| formula | space group | case | functional | remark | result | expt. |
|---|---|---|---|---|---|---|
| Ag | I4/mmm | - | GGA-PBEsol | - | mean density of states in a window of roughly ±0.2 eV centred on E_F 0.276 states/eV per atom; average Fermi velocity 13.89 10⁵ m/s | - |
| Hf2VIn | P4/mmm | -0.5% biaxial strain in the (001) plane | DFT-LDA | - | mean density of states in a window of roughly ±0.2 eV centred on E_F 1.073 states/eV per atom; average Fermi velocity 2.837 10⁵ m/s | - |
| Pd5PbAs | P4/mmm | - | DFT-LDA | - | mean density of states in a window of roughly ±0.2 eV centred on E_F 0.438 states/eV per atom | - |
| YTi2S4I | P4/mmm | - | DFT-LDA | - | mean density of states in a window of roughly ±0.2 eV centred on E_F 0.637 states/eV per atom | - |
| ZrFeCo4 | F-43m | -3.6% biaxial strain in the (001) plane, other dimensions held | DFT-LDA | - | mean density of states in a window of roughly ±0.2 eV centred on E_F 1.204 states/eV per atom; spin polarisation of the electronic states near the Fermi level -43.71 %; largest atomic spin magnetic moment 2.613 μ_B; magnetocrystalline anisotropy per atom (positive favours an easy axis over an easy plane) -0.003 meV/atom; magnetocrystalline anisotropy energy per unit volume (positive values favor an easy axis) -0.048 MJ/m³; orbital part of the moment on the most strongly magnetic element 0.063 μ_B | - |
| La2AuCu | Pmc21 | - | r2SCAN meta-GGA | - | mean density of states in a window of roughly ±0.2 eV centred on E_F 0.674 states/eV per atom | - |
| VFe | Imma | - | r2SCAN meta-GGA | doubtful | mean density of states in a window of roughly ±0.2 eV centred on E_F 0.720 states/eV per atom; average Fermi velocity 3.081 10⁵ m/s; spin polarisation of the electronic states near the Fermi level 35.38 %; G_VRH 90.02 GPa; VRH Young's modulus 226.2 GPa; largest atomic spin magnetic moment 2.375 μ_B | VFe (Pm-3m): ordered moment = 0.91 μB (for Fe, ordered alloy, average Fe moment); VFe (Pm-3m): shear modulus = 65.6 GPa (ultrasonic pulse-echo) |
| MnTiZr6 | P-6m2 | - | GGA-PBEsol | - | mean density of states in a window of roughly ±0.2 eV centred on E_F 1.127 states/eV per atom; spin polarisation of the electronic states near the Fermi level 20.81 %; largest atomic spin magnetic moment 3.398 μ_B | - |